Simulation summary

Q: What does DFT (PBEsol) give for Nb6CN5 (C2/m)?
A: The mean distance from the Nb site to its 6 nearest neighbours is 2.200 Å.

Q: What does DFT (PBEsol) give for K<sub>3</sub>BaSe<sub>2</sub>Cl (P4/mmm)?
A: The energy of formation is -1.51 eV/atom.

Task: estimate the DFT (PBEsol) result for fcc La (Fm-3m).
Answer: bulk modulus 28 GPa
In experiments on it, the bulk modulus is 24.8 GPa (fcc).

Task: estimate the DFT (PBE) result for La2ScTiO6 (P4/mmm) (at 6 GPa).
Answer: lattice constant a 5.614 Å, lattice constant c 3.977 Å, density 6.181 g/cm³, mean distance to the nearest neighbour 2.127 Å, shortest distance from O to its first shell of neighbours 1.938 Å and longest distance from O to its first shell of neighbours 2.032 Å

Q: What does DFT (PBE) give for tetragonal ZrO<sub>2</sub>?
A: The volume is 11.5 Å³/atom.
Experiment gives ZrO2 (P42/nmc) a volume of 11.13 Å³/atom (diffraction).

Q: What does MACE-MPA-0 (machine-learned potential) give for In<sub>5</sub>NP<sub>2</sub>As<sub>2</sub> (R3m)?
A: The lowest optical phonon at the zone centre (negative if imaginary) is 31.36 cm⁻¹.

Task: estimate the DFT (PBEsol) result for CaSrTi<sub>2</sub>O<sub>6</sub> (Amm2) (biaxial ε<sub>∥</sub> = -2%, (001) plane).
Answer: volume 11.4 Å³/atom

Q: What does DFT (PBEsol) give for beta-Si<sub>3</sub>N<sub>4</sub> (P6<sub>3</sub>/m) (-0.75% uniaxial strain parallel to [0001])?
A: The volume is 10.4 Å³/atom.
In experiments on unstrained Si3N4 (P63/m), the volume is 10.39 Å³/atom (200 K, diffraction).

Task: estimate the DFT (PBEsol) result for Ge<sub>3</sub>Sb<sub>2</sub>S<sub>3</sub>Te<sub>3</sub> (Cm) (biaxial ε<sub>∥</sub> = +1.5%, (100) plane).
Answer: energy relative to the unstrained cell 2.419 meV/atom and mean in-plane stress, positive in tension 1.068 GPa

Task: estimate the DFT (PBEsol) result for TiHf<sub>2</sub>VO<sub>8</sub> (P2) (lattice fixed to that of TiHf<sub>2</sub>NbO<sub>8</sub>).
Answer: mean distance to the nearest neighbour 1.971 Å and mean distance from the V site to its 6 nearest neighbours 1.969 Å

Task: estimate the MACE-MPA-0 (machine-learned potential) result for ScNiP (F-43m).
Answer: bulk modulus 139 GPa

Q: What does Tersoff (force field) give for Ge<sub>3</sub>Si (R-3m) (biaxial ε<sub>∥</sub> = +1%, (0001) plane)?
A: The volume is 22.3 Å³/atom.